Computed values

When NbAu in No. 129 is calculated with r2SCAN, the computed band gap is 0.00 eV.
We ran r2SCAN on Nb5CuSn3 in No. 193 and found that its computed band gap is 0.00 eV.
When MgAl2Te2S2 in R-3m is calculated with HSE06, the computed band gap is 3.06 eV.
We ran HSE06 on Li4BaAs2 in No. 166 and found that its computed band gap is 1.23 eV.
When GaTiTaO6 in No. 102 is calculated with HSE06, the computed band gap is 3.51 eV.
We ran HSE06 on SrMgH4 in No. 36 and found that its computed band gap is 3.70 eV.
We ran r²SCAN+U on MgFeCrO4 in No. 74 and found that its computed band gap is 1.64 eV.
When spinel zinc indate is calculated with r²SCANh, the computed band gap is 2.81 eV.
We ran HSE06 on Sr2Sn in Fm-3m and found that its computed band gap is 0.91 eV.
We ran HSE06 on AgInSiSe4 in I-4 and found that its computed band gap is 2.26 eV.
We ran r²SCAN+rVV10 on Al4SiC4 in Pnma and found that its computed band gap is 1.55 eV. Experiment gives Al4SiC4 (hexagonal, P63mc) a band gap of 2.4 eV (single crystal, UV-Vis-NIR transmittance).
When PbCuF6 in No. 2 is calculated with HSE06, the computed band gap is 2.79 eV.
When elpasolite Rb2NaYF6 in Fm-3m is calculated with HSE06, the computed band gap is 8.84 eV.
We ran r²SCAN+rVV10 on C6H3N2SBr in P-1 and found that its computed band gap is 2.56 eV.
We ran HSE06 on MgTe in Fm-3m and found that its computed band gap is 1.08 eV. Experimentally, MgTe (phase not stated) has a band gap of 3.49 eV.
When PdSeS in No. 19 is calculated with HSE06, the computed band gap is 0.52 eV. As measured, PdSeS (alloy, Pbca) has a band gap of 0.65 eV.